First-principles data

## Zr2WVN4 in Cm
PET-OMAD-S (machine-learned potential) results
volume: 10.7 Å³/atom

## rock salt AgCl
RPBE results
volume: 24.0 Å³/atom
measured: volume 21.33 Å³/atom (diffraction)

## Ba4CaZr5O15 in Cmmm
MACE-MPA-0 (machine-learned potential) results
volume: 15.2 Å³/atom

## CuInO3 in R3m, uniaxial strain ε = -0.8% along [0001]
SevenNet-l3i5 (machine-learned potential) results
volume: 11.7 Å³/atom

## CuGaS2 in P4/mmm, uniaxial strain ε = +3% along [001]
DFT-r2SCAN results
volume: 15.9 Å³/atom
measured: unstrained CuGaS2 (I-42d): volume 18.72 Å³/atom (diffraction)

## trigonal Te in P3121
PET-OMat-S+D3(BJ) (machine-learned potential) results
volume: 32.7 Å³/atom
measured: volume 33.99 Å³/atom (diffraction)

## CoIr in P-3m1
MACE-MPA-0 (machine-learned potential) results
volume: 13.1 Å³/atom

## InB2N3 in C2/m
rVV10 results
volume: 11.2 Å³/atom